We ran DFT-PBEsol on ordered Mg₀.₅Cd₀.₅S₀.₅Se₀.₅ (#156) (+2.4% strain applied along the [112̄0] axis) and found that its lowest optical-branch frequency at the BZ center (negative for an imaginary mode) is 47.15 cm^-1, its mean high-frequency relative permittivity is 5.449 and its isotropically averaged refractive index n(λ → ∞) is 2.334. We ran DFT-r2SCAN on Ti₂NbGe₆ (#21) ((010) biaxial strain, ε = -1%) and found that its distance from Ge to its farthest first-shell neighbor is 2.881 Å and its lattice strain perpendicular to the (010) planes is 0.437 %. When Mn₃Fe₃Ga₂C₂ (#115) is calculated with RPBE (remark: doubtful: it includes the strain energy of another functional's geometry), the formation energy is -0.10 eV/atom. We ran DFT-PBE on zinc blende BP and found that its ν_VRH is 0.124, its Vickers hardness (empirical model) is 24.55 GPa, its polycrystalline P-wave velocity is 11.32 km/s, its speed of sound (shear waves, polycrystal) is 7.419 km/s and its Θ_D (elastic) is 1065 K. In the lab, BP (F-43m) shows a Poisson's ratio of 0.19, a Knoop hardness of 3200 kgf/mm² (sphalerite) and a Debye temperature of 950 K (calorimetric, T→0 limit from published cryogenic heat capacities). When TaSnS₈ (#89) is calculated with DFT-PBE, the crystallographic density D_x is 4.131 g/cm³, the mean nearest-neighbour distance is 2.233 Å, the a-axis length is 5.570 Å, the lattice parameter c is 7.205 Å and the average distance from the Sn site to its 8 nearest neighbors is 2.917 Å. When K₂SnCl₆ (#225) (-1.2% strain applied along the [110] axis) is calculated with PET-MAD-S 1.6 (machine-learned potential), the mean atomic volume is 27.6 A^3/atom. Experimentally, unstrained K2SnCl6 (Fm-3m) has a volume of 27.64 Å³/atom (diffraction). When a sheet of GeSb2Te4 is calculated with HSE06@PBE, the computed E_g is 0.71 eV. When layered LiCoO₂ (#166) (+3% biaxial strain parallel to (0001), zero out-of-plane strain) is calculated with PBEsol+U, the mean high-frequency relative permittivity is 6.111 and the isotropically averaged refractive index n(λ → ∞) is 2.472.